Computed values

PET-OMat-S (machine-learned potential) predicts that TaVC2 (P-6m2) has an elastic stiffness constant C44 of 119.5 GPa and a VRH Poisson's ratio of 0.353. PBEsol+D3(BJ) gives zinc-blende BP (F-43m) an electron band mass of 0.30 m_0. When it is measured, the electron mass is 0.67 m_e (zincblende, 300 K). GGA-PBEsol gives rhombohedral aluminium fluoride (biaxially strained by -1.5% in the (0001) plane) a lattice strain perpendicular to the (0001) planes of 0.532 %. GGA-PBEsol predicts that InGa3Sb4 (P-4m2, tetragonal) has a calculated density of 5.600 g cm⁻³, a nearest-neighbor distance averaged over all atoms of 2.676 Å, a unit-cell parameter a of 4.397 Å, a length of lattice vector c of 12.44 Å and a ⟨d⟩ from the Sb site to its 4 NNs of 2.694 Å. GGA-PBEsol predicts that InB2N2P (P3m1, trigonal) has a hole effective mass (harmonic mean over directions) of 0.318 m_0. GGA-PBEsol gives molybdenum monoboride (P-6m2, hexagonal) a lowest optical phonon frequency at Γ (imaginary shown as negative) of 451.6 cm^-1. GGA-PBE predicts that WTaC2 (Imm2, orthorhombic) has a density of states N(E) averaged over approximately E_F ± 0.2 eV of 0.587 states/eV per atom and an average Fermi velocity of 3.246 10⁵ m/s. PBE+D3 predicts that B3 magnesium selenide has an atomic volume of 25.9 A^3/atom. HSE06@PBE predicts that rock-salt strontium telluride (Fm-3m, cubic) has a computed band gap of 2.40 eV. In experiments on it, the smallest direct gap is 3.6 eV (optical spectroscopy). GGA-PBE predicts that nickeline (nickel arsenide) (P63/mmc, hexagonal) (biaxially strained by +1% in the (11-20) plane) has a density of states N(E) averaged over approximately E_F ± 0.2 eV of 0.577 states/eV per atom, an average Fermi velocity of 5.720 10⁵ m/s, an energy relative to the unstrained structure of 1.558 meV atom⁻¹ and an average in-plane stress (tensile positive) of 1.648 GPa. DFT-LDA gives A15 Ti3Ir (Pm-3n, cubic) a density of states N(E) averaged over approximately E_F ± 0.2 eV of 1.343 states/eV per atom. GGA-PBEsol predicts that WRu2In (Fm-3m, cubic) has a density of states N(E) averaged over approximately E_F ± 0.2 eV of 1.190 states/eV per atom and an average Fermi velocity of 2.142 10⁵ m/s. PBE+D3(BJ) gives 2H-tin disulfide (biaxially strained by -0.5% in the (0001) plane) (remark: without LO-TO splitting) an ω_max(Γ) of 336 cm^-1. As measured, unstrained SnS2 (P-3m1) has a highest zone-centre phonon of 339 cm⁻¹ (single crystal, room-temperature far-infrared reflectivity). DFT-LDA predicts that half-Heusler titanium cobalt antimonide (at 4 GPa) has an atomic volume of 15.6 A^3/atom. GGA-PBEsol predicts that SrAuSb (P63/mmc, hexagonal) (at the lattice parameters of BaAuSb) has a nearest-neighbor distance averaged over all atoms of 3.022 Å and a ⟨d⟩ from the Sr site to its 12 NNs of 3.582 Å. r2SCAN meta-GGA predicts that rock-salt hafnium carbide has a density of states N(E) averaged over approximately E_F ± 0.2 eV of 0.122 states/eV per atom, a ħω_p (directional average) of 3.670 eV and a direction-averaged resistivity scaling figure of merit (ρ_0λ) of 27.98 10⁻¹⁶ Ω m².